Calculated properties

According to PBEsol, B3 aluminium antimonide (remark: doubtful) has a mean electronic relative permittivity of 12.36 and a long-wavelength refractive index (mean over directions) of 3.516. Measurements on it find an electronic permittivity of 10.24 (cubic) and a refractive index of 3.2 (cubic, at 5000 nm).
According to PBE, ZrTi₂MoSi₈ (space group C222) has an energy of formation of -0.52 eV per atom.
According to HSE06@PBE, Li2SnCSiO7 (space group P21/m) has a calculated smallest direct gap of 5.266 eV.
At the GFN1-xTB (tight binding) level, SiGe (space group Iba2) shows a volume of 21.3 Å³ per atom.
At the PET-OMat-S (machine-learned potential) level, Ge2BiSbTeSe4 (space group Cm) shows a volume of 29.5 Å³ per atom.
At the MACE-MPA-0 (machine-learned potential) level, orthorhombic tungsten monoboride (uniaxial strain ∥ [001]: -1.5%) shows a volume of 10.4 Å³ per atom. Experiment gives unstrained WB (I41/amd) a volume of 10.27 Å³/atom (diffraction).
At the PBE+D3(BJ) level, B₂NP (space group P-6m2) shows a hole mass (harmonic mean over directions) of 0.105 m_e.
According to r²SCAN+D3(BJ), a two-dimensional crystal of Sb₂SeTe₂ (biaxial strain ε∥ = +3.6%) (remark: doubtful) has an electron affinity of 4.54 eV.